First-principles data

Stillinger-Weber (force field) predicts that Zn4S2SeTe (I-42m) has a shear modulus (Hill average) of 34.77 GPa, a Young's modulus (Hill average) of 91.33 GPa, an elastic constant C11 of 118.0 GPa, an elastic constant C12 of 63.88 GPa, an elastic constant C13 of 63.69 GPa and an elastic constant C33 of 114.9 GPa.
DFT-PBEsol predicts that GaNiSn (F-43m) (remark: without LO-TO splitting) has a highest zone-center phonon frequency of 203 cm-1.
DFT-r2SCAN predicts that C4HfScTi2 (P2/m) has an electron-phonon coupling constant λ of 0.278 and an electrons' mean free path at 300 K of 15.31 nm.
HSE06+D3(BJ) predicts that vanadium ditelluride (P6_3mc) (remark: doubtful) has a volume of 24 Å³/atom. As measured, VTe2 (C2/m) has a volume of 24.47 Å³/atom (diffraction).
DFT-PBEsol gives CoGe2 (I4/mcm) a density of states within about 0.4 eV of the Fermi level of 0.452 states/eV per atom.
DFT-PBEsol predicts that FeNbV (Imma) (cell parameters taken from NbMnFe) has a density of states within about 0.2 eV of the Fermi level of 1.272 states/eV per atom.
PET-OMAD-S (machine-learned potential) predicts that AuSn2Sb (R3m) has a bulk modulus of 61 GPa.
PET-OMAD-S (machine-learned potential) predicts that Ga2Ge (C2/m) (remark: doubtful: the cells may differ in a second way, such as a distortion that only some of them made, so their differences needn't come from the stated change) has a volume of 18 Å³/atom.
GAM predicts that Al2In3PSb4 (R3m) ((0001) biaxial strain, ε = +3%) has a volume of 34 Å³/atom.
DFT-PBEsol predicts that Al2GaN4Sc (Cmmm) (under 4 GPa) has a calculated smallest direct gap of 2.196 eV.
GFN1-xTB (tight binding) gives 3R-niobium disulfide (+1.5% [11-20]/[0001] shear strain) (remark: doubtful: it relaxed to a cell whose proportions differ from the given one's by over 8%) a calculated band gap of 0.0 eV. As measured, unstrained NbS2 (phase not stated) has a band gap of 0 eV (a metal, no gap).
BEEF-vdW predicts that AlTaTiW (P4mm) (remark: without LO-TO splitting) has a highest zone-center phonon frequency of 307 cm-1.